First-principles data

As measured, bulk HfS2 (P-3m1) has a band gap of 1.7 eV. A nanosheet of 1T-HfS2 (P-3m1) (2 ML) was studied in LDA, where its theoretical bandgap energy equals 0.97 eV.